First-principles data

DFT-r2SCAN gives AgCuFe2Te4 (space group I222) a density of 6.09 g/cm³ and a cohesive energy (E_coh) of 3.27 eV/atom.
DFT-r2SCAN gives dolomite-type BaTi(BO3)2 (space group R-3) a density of 4.18 g/cm³, a signed distance to the hull of all other phases (positive above) of -9 meV atom⁻¹ and a cohesive energy (E_coh) of 6.67 eV/atom.
In the lab, Fe2BaSe4 (I4/m) shows an ordered moment of 2.09 μB (for Fe, at 2 K, by neutron diffraction, on a powder). DFT-HSE06 gives Fe2BaSe4 (space group I4/m) a largest local moment of 3.63 μ_B and a Js of 0.00 T.
In experiments on FeS (NiAs type, P63/mmc), the cohesive energy is 4.14 eV per atom. In experiments on FeS (phase not stated), the density is 4.84 g/cm³ (293 K). DFT-r2SCAN gives FeS (space group R3m) a density of 4.44 g/cm³, a cohesive energy (E_coh) of 4.26 eV/atom and a total DOS at the Fermi energy of 0.041 per eV per atom.
DFT-PBE gives WYb2CaO6 (space group P21/c) a total magnetic moment per atom of 0.0 μ_B/atom.
r2SCAN+rVV10 predicts that RuFe2Cl6 (space group P-1) has a mean atomic volume of 20 A^3/atom.
DFT-r2SCAN predicts that Mn6Si5 (space group Ibam) has a mean atomic volume of 12 A^3/atom.
In the lab, CrMn2SbO6 (P21/c) shows an ordered moment of 4.8 μB (for Mn, 2 K, neutron powder diffraction). r2SCAN+U predicts that CrMn2SbO6 (space group R3) has a largest local moment of 4.17 μ_B, a Js of 0.00 T and an E(lowest non-FM order) − E(FM) of -31 meV per magnetic atom.
In experiments on VO2 (alpha, monoclinic, P21/c), the formation enthalpy is -717.6 kJ/mol (298 K). r2SCAN+U gives VO2 (space group I4/mmm) a formation energy per atom of -2.3 eV/atom.
r2SCAN+rVV10 predicts that Ba2Zn3P2O2 (space group I4/mmm) has a total magnetic moment per atom of 0.0 μ_B/atom.
DFT-r2SCAN gives PtIrZrH7 (space group C2/m) a total magnetic moment per atom of 0.0 μ_B/atom.
In the lab, ZrI2 (phase not stated) shows a formation enthalpy of -259.41 kJ/mol, or -0.89619 eV/atom (298 K). r2SCAN+D3 predicts that ZrI2 (space group P-3m1) has a formation energy per atom of -0.9 eV/atom.
r2SCAN+U predicts that Ti2Zn2CuF14 (space group P21) has a largest local moment of 0.73 μ_B, a Js of 0.00 T and an E(lowest non-FM order) − E(FM) of -52.4 meV per magnetic atom.
r2SCAN+D4 gives SiH3F3·H2O (space group P21) a signed distance to the hull of all other phases (positive above) of 193 meV atom⁻¹.
Measurements on LaOI (P4/nmm) find a volume of 26.12 Å³/atom (diffraction). vdW-DF-cx predicts that LaOI (space group P4/nmm) has a mean atomic volume of 26 A^3/atom.
DFT-HSE06 predicts that MgTlCl3 (space group Pnma) has a calculated energy gap of 5.3 eV.